{"compound": "GeP2 (germanium diphosphide)", "space_group": "Pa-3, No. 205", "method": "PBEsol+D3(BJ)", "mean density of states in a window of roughly ±0.4 eV centred on EF [states/eV per atom]": 0.272}
{"compound": "CsK4CuO2Se", "space_group": "P4/mmm, No. 123", "system": "Cd incorporated on the Cu sublattice, on 1 of 4 sublattice sites", "method": "r²SCAN+D4", "net magnetic moment of the simulation cell (spin only) [Bohr magnetons]": 1, "maximum spin magnetic moment on a single atom [Bohr magnetons]": 0.095}
{"compound": "Hf2NiAl3", "space_group": "P6_3/mmc, No. 194", "system": "neutral Al on the Ni site, 36-site supercell, all Δμ = 0 relative to the elemental phases", "method": "AM05", "remark": "doubtful: it includes the strain energy of another functional's geometry", "defect formation enthalpy ΔHf [eV]": 0.36}
{"compound": "HfSSe", "space_group": "C2/m, No. 12", "method": "r2SCAN", "CBM effective mass [m0]": 0.56}
{"compound": "Cu2AlBSe4", "space_group": "I-4, No. 82", "system": "Pb incorporated on the B sublattice, on 1 of 4 sublattice sites", "method": "GAM", "substitution energy E_sub [eV]": 0.45}
{"compound": "InAlSe3", "space_group": "Cmc2_1, No. 36", "system": "neutral In on the Al site, 30 atoms per supercell", "method": "DD-r²SCANH", "calculated maximum bandgap in the neighbourhood of the Fermi energy [eV]": 2.342, "calculated energy of the lowest unoccupied state relative to the highest occupied state [eV]": 2.342}
{"compound": "HPbSeBr", "space_group": "C2/m, No. 12", "system": "Te incorporated on the Br sublattice, on 1 of 6 sublattice sites", "method": "HSE06", "remark": "doubtful: it includes the strain energy of another functional's geometry", "substitution energy E_sub [eV]": 2.25}
{"compound": "Ti6Co7Al16", "space_group": "Fm-3m, No. 225", "system": "neutral Co vacancy (site 1 of 2), 29 atoms per supercell", "method": "LDA", "mean density of states in a window of roughly ±0.4 eV centred on EF [states/eV per atom]": 0.711}
{"compound": "InSbSeTe2", "space_group": "R-3m, No. 166", "method": "r²SCAN+D3(BJ)", "mean atomic volume [Å^3/atom]": 30.2}
{"compound": "SrHI", "space_group": "P4/nmm", "system": "sheet, 1 layer", "method": "LDA", "calculated VBM–CBM gap [eV]": 3.79}
{"compound": "Pt6Ni5Si", "space_group": "Cmmm, No. 65", "method": "PET-OMat-S (machine-learned potential)", "E_f [eV per atom]": -0.22}
{"compound": "Ba2GaAsO", "space_group": "P-1, No. 2", "system": "neutral As vacancy, 30-site supercell, all Δμ = 0 relative to the elemental phases", "method": "PET-OMat-S (machine-learned potential)", "defect formation enthalpy ΔHf [eV]": 2.72}
{"compound": "Ta2V3Sn", "space_group": "P6_3/mmc, No. 194", "system": "neutral Ta on the Sn site, 36-site supercell, all Δμ = 0 relative to the elemental phases", "method": "BEEF-vdW", "remark": "doubtful: it includes the strain energy of another functional's geometry", "defect formation enthalpy ΔHf [eV]": -0.62}
{"compound": "La2PtSn2", "space_group": "C2/m, No. 12", "method": "PBEsol", "calculated VBM–CBM gap [eV]": 0.00}
{"compound": "Mg2Cd2HgTe5", "space_group": "C2, No. 5", "system": "neutral Te vacancy (next to 2 Cd and 2 Mg), 30-site supercell, all Δμ = 0 relative to the elemental phases", "method": "PBEsol", "defect formation enthalpy ΔHf [eV]": 2.70}
{"compound": "Fe4Pt3CuNi", "space_group": "Cm, No. 8", "method": "PBEsol", "mean density of states in a window of roughly ±0.4 eV centred on EF [states/eV per atom]": 0.831, "spin polarization near EF [%]": -40.75, "maximum spin magnetic moment on a single atom [Bohr magnetons]": 2.785, "enthalpy of mixing ΔH_mix from the C2/m end members Fe4Pt3Ni2 and Fe4Pt3Cu2 [meV per atom]": -0.331}
{"compound": "Mg2Rh5B4", "space_group": "Fmmm, No. 69", "method": "r²SCAN+SOC", "E_f [eV per atom]": -0.46}
{"compound": "W3Ag", "space_group": "Pm-3m, No. 221", "system": "neutral Ag on the W site, 32-atom supercell, W-rich conditions", "method": "MS2", "remark": "doubtful: it includes the strain energy of another functional's geometry", "defect formation enthalpy ΔHf [eV]": -1.35}
{"compound": "In2Al2NAs3", "space_group": "Amm2, No. 38", "system": "neutral As on the N site, 32 atoms per supercell", "method": "r2SCAN", "maximum host-atom displacement [Å]": 0.512}
{"compound": "Ru3Pt4NiAl4", "space_group": "Cm, No. 8", "method": "r2SCAN", "a-axis lattice constant [Å]": 6.802, "b [Å]": 3.919, "c [Å]": 15.19}
{"compound": "Y3ScO6", "space_group": "R-3, No. 148", "system": "S incorporated on the O sublattice (site 2 of 2), on 1 of 24 sublattice sites", "method": "CAM-B3LYP", "remark": "doubtful: the cell isn't fully relaxed", "calculated maximum bandgap in the neighbourhood of the Fermi energy [eV]": 8.357, "calculated energy of the lowest unoccupied state relative to the highest occupied state [eV]": 8.357}
{"compound": "BSi2As(110) surface", "space_group": "I-42d, No. 122", "system": "5.4 Å thin film", "method": "HSE06", "remark": "doubtful: it includes the strain energy of another functional's geometry", "surface energy σ [J m-2]": 1.68}
{"compound": "ordered Mg0.5Zn0.5S(110) surface", "space_group": "I-42d, No. 122", "system": "7.8 Å thin film", "method": "r2SCAN", "IP [eV]": 6.54}
{"compound": "chalcopyrite cadmium tin diarsenide", "system": "Zn incorporated on the Cd sublattice, on 1 of 8 sublattice sites", "method": "B1WC", "remark": "doubtful", "calculated maximum bandgap in the neighbourhood of the Fermi energy [eV]": 0.592, "calculated energy of the lowest unoccupied state relative to the highest occupied state [eV]": 0.592, "lab value": "undoped CdSnAs2 (I-42d): band gap = 0.26 eV"}
{"compound": "MgAu2F8", "space_group": "C2/m, No. 12", "method": "r²SCAN+D3(BJ)", "mean atomic volume [Å^3/atom]": 13.6, "lab value": "MgAu2F8 (P21/c): volume = 14.02 Å³/atom (diffraction)"}
{"compound": "Hg3Zn5S4Se4", "space_group": "Pm, No. 6", "system": "neutral Se vacancy (site 2 of 4), 32 atoms per supercell", "method": "SCAN0", "calculated maximum bandgap in the neighbourhood of the Fermi energy [eV]": 2.662, "calculated energy of the lowest unoccupied state relative to the highest occupied state [eV]": 2.662}
{"compound": "Pd2AsTe", "space_group": "P-6m2", "system": "(11-20) surface, 9.9 Å film", "method": "MGGAC", "remark": "doubtful", "mean density of states in a window of roughly ±0.2 eV centred on EF [states/eV per atom]": 0.489}
{"compound": "Au2Cu8Ge", "space_group": "C2/m, No. 12", "method": "MS-B86bl", "calculated VBM–CBM gap [eV]": 0.00}
{"compound": "Ba2In2Bi2P(010) surface", "space_group": "C2/m, No. 12", "system": "6.5 Å thin film", "method": "HISS", "remark": "doubtful: it includes the strain energy of another functional's geometry", "surface energy σ [J m-2]": 0.57}
{"compound": "Sc3PdNi2", "space_group": "P4/mmm, No. 123", "system": "Co incorporated on the Ni sublattice, on 1 of 8 sublattice sites", "method": "r²SCAN-L", "mean density of states in a window of roughly ±0.4 eV centred on EF [states/eV per atom]": 0.687}
{"compound": "Ni3Sn-type Ti3In", "system": "Nb incorporated on the In sublattice, on 1 of 6 sublattice sites", "method": "OFR2", "substitution energy E_sub [eV]": 1.21}
{"compound": "Ti6Al2C(111) surface", "space_group": "Fm-3m, No. 225", "system": "18.9 Å thin film", "method": "rev-vdW-DF2", "total magnetic moment per atom [μ_B/atom]": 0.16}